Simulation summary

| Formula | Space group | System | Method | Remark | Result | measured |
|---|---|---|---|---|---|---|
| Hf3Ir2Mn | P4/mmm, No. 123 | - | r²SCAN | - | a-axis lattice constant 3.256 Å; c-axis lattice parameter 9.494 Å | - |
| LaSiZn | P-6m2, No. 187 | (11-20) surface, 10.4 Å film | GGA-PBEsol | - | E_vac − E_F 3.56 eV | - |
| Hf3N4Nb | R-3m, No. 166 | (11-20) surface, 7.9 Å film | r²SCAN | - | N(E) within ~0.2 eV of E_F 0.513 states/eV per atom | - |
| CaTiF6 | Fm-3m | (001) surface, 4.1 Å film | HSE | - | surface energy per unit area 0.36 J m-2 | - |
| Br2SeSr2 | R-3m, No. 166 | isolated sheet, 2 layers | r2SCAN+D3(BJ) | - | electron affinity 3.10 eV | - |
| N2Zr3 | Immm, No. 71 | - | PET-OMAD-S (machine-learned potential) | without LO-TO splitting | highest Γ-point phonon frequency 532 cm⁻¹ | - |
| half-Heusler NiSnU | - | Cu substitutional on Ni (CuNi), 1 in 8 | GGA-PBEsol | - | ΔE_sub 0.83 eV | - |
| Al3Cu4 | R3m, No. 160 | (11-20) surface, 4.1 Å film | r²SCAN | - | mean distance to the closest neighbouring atom 2.473 Å; vertical distance between the film's topmost and bottommost nuclei 2.900 Å; minimum interatomic distance 2.321 Å | - |
| orthorhombic FeSi2 | - | - | HISS+SOC | - | computed largest eigenvalue gap in the neighborhood of the Fermi level 2.019 eV; computed highest occupied to lowest unoccupied eigenvalue gap 2.019 eV | band gap 0.85 eV (β, direct) |
| B2 VRu | Pm-3m | Bi substituting for Ru, 1 in 16 | SOGGA | - | ΔE_sub 2.85 eV | - |
| SSeSnZn | P3m1, No. 156 | isolated sheet, 2 layers | HSE | doubtful | IP 5.29 eV | - |
| F8Ge2V | C2/m, No. 12 | neutral F vacancy (Vac_F) (next to 1 V), 33-atom cell | HSE06+D3(BJ) | - | total spin moment m_s of the cell 4 μ_B; largest atomic spin magnetic moment 1.289 μ_B | - |
| AlNiPdRh | F-43m, No. 216 | (110) surface, 6.3 Å film | HSE12s | doubtful: it includes the strain energy of another functional's geometry | surface energy per unit area 0.83 J m-2 | - |
| Po2Rb3Se2Ta | Fmm2, No. 42 | (110) surface, 8.5 Å film | HSE12 | - | electron affinity 2.71 eV | - |
| Ag11Sr3 | C2/m, No. 12 | La substitutional on Sr (LaSr) (16-fold site), 1 in 6 | optPBE-vdW | doubtful: it includes the strain energy of another functional's geometry | ΔE_sub -0.02 eV | - |
| As5In7Sb2 | Immm, No. 71 | neutral As vacancy (VAs) (site 1 of 3), 28-atom cell | GGA-PBEsol | - | N(E) within ~0.4 eV of E_F 0.443 states/eV per atom | - |
| BaO | P4_2/mnm, No. 136 | La substitutional on Ba (LaBa), 1 in 16 | HSE | - | computed largest eigenvalue gap in the neighborhood of the Fermi level 2.597 eV; computed highest occupied to lowest unoccupied eigenvalue gap 0.000 eV | undoped BaO (Fm-3m): band gap 3.95 eV |
| Al2OTi6 | P-3m1, No. 164 | (0001) surface, 18.5 Å film | vdW-DF-C09 | doubtful: it includes the strain energy of another functional's geometry | surface energy per unit area 2.66 J m-2 | - |
| Co4Ge6Ti | I-42m, No. 121 | - | GGA-PBEsol | - | incompressibility 157 GPa | - |
| AgAu2Mg2 | P4/mbm, No. 127 | (100) surface, 11.2 Å film | r2SCAN+SOC | - | N(E) within ~0.2 eV of E_F 0.362 states/eV per atom | - |
| Bi2InTe4 | R-3m, No. 166 | isolated sheet, 2 layers | HISS | - | E_vac − E_F 4.87 eV | - |
| Bi5SbSe2Te7 | Cm, No. 8 | - | PET-OMat-S+D3(BJ) (machine-learned potential) | - | min. optical phonon freq. at Γ (imag. as negative) 32.57 cm⁻¹ | - |
| Ag2HgGeSe2Te2 | Fmm2 | (110) surface, 6.1 Å film | r²SCAN | doubtful: the cells may differ in a second way, such as a distortion that only some of them made, so their differences needn't come from the stated change | vertical distance between the film's topmost and bottommost nuclei 6.217 Å | - |
| Cu7Al | Fm-3m | neutral Cu vacancy (next to 12 Cu), 32-atom cell, Al-rich | PET-OMAD-S (machine-learned potential) | - | formation energy E_f 0.97 eV | - |